La3ZrSb5 (P63/mcm): theory against experiment

### Debye temperature
| source | value | notes |
|---|---|---|
| expt. | 233 K | calorimetric, relaxation calorimetry |
| r²SCAN+rVV10 | 246 K | calculated |